First-principles data

We ran DD-r²SCANH on a neutral Br-on-Au antisite in Fr4AuBr3 (space group Cmmm) (32-atom cell) and found that its computed widest gap near the Fermi level is 5.175 eV and its computed gap between filled and empty levels is 5.175 eV.

We ran HISS on B4PAs2Sb (space group Pmm2) and found that its computed widest gap near the Fermi level is 1.542 eV and its computed gap between filled and empty levels is 1.542 eV.

We ran GGA-PBEsol on the As(P) defect (site 4 of 4) in In2GaP3 (space group Pmm2) (1/12 substitution) and found that its computed widest gap near the Fermi level is 0.626 eV and its computed gap between filled and empty levels is 0.626 eV.

We ran r²SCAN on the Hg(Zn) defect in CdZnSeTe (space group I212121) (1/8 substitution) and found that its computed widest gap near the Fermi level is 0.982 eV and its computed gap between filled and empty levels is 0.982 eV.

When the N(Sc)⁰ defect in YScGa2N4 (space group P2/m) (calculated in a cell of 32 atoms) is calculated with HSE06, the computed widest gap near the Fermi level is 2.613 eV and the computed gap between filled and empty levels is 2.613 eV.

We ran HSE06 on P substituting for Se in a sheet of SnSe2 (1 in 24) and found that its computed widest gap near the Fermi level is 1.359 eV and its computed gap between filled and empty levels is 0.000 eV.

We ran DD-RSH-CAM on the V(O)⁰ defect (site 4 of 4) in K2Cr2O7 (space group C2/c) (calculated in a cell of 44 atoms) and found that its computed widest gap near the Fermi level is 5.994 eV, its computed gap between filled and empty levels is 5.994 eV, its net spin moment of the cell is 2 μB and its largest spin moment on one atom is 1.725 μB.

When Li8TeSe3O16 (space group P2) is calculated with HSE06, the computed widest gap near the Fermi level is 4.278 eV and the computed gap between filled and empty levels is 4.278 eV.

When the I(S) defect (3-fold site) in marrite (AgPbAsS3) (1/12 substitution) is calculated with GGA-PBEsol (remark: doubtful), the computed widest gap near the Fermi level is 0.582 eV.

We ran r²SCAN+rVV10 on the Zn(Cd)⁰ defect in CdZn3O4 (space group R-3m) (calculated in a cell of 32 atoms) and found that its computed widest gap near the Fermi level is 0.957 eV and its computed gap between filled and empty levels is 0.957 eV. As measured, CdZn3O4 (alloy, P63mc) has a band gap of 2.46 eV (film, near-band-edge luminescence).

When the Sn(Ga) defect (site 2 of 7) in Ga7AlAs8 (space group P3m1) (1/21 substitution) is calculated with GGA-PBEsol, the computed widest gap near the Fermi level is 0.368 eV and the computed gap between filled and empty levels is 0.000 eV.

When the Mn(Si) defect in Cu2ZnSiSe4 (space group Pmn21) (1/4 substitution) is calculated with r²SCAN+rVV10, the computed widest gap near the Fermi level is 0.787 eV and the computed gap between filled and empty levels is 0.000 eV. As measured, undoped Cu2ZnSiSe4 (wurtz-stannite, Pmn21) has a band gap of 2.2 eV (indirect, E parallel to c, extrapolated to 0 K).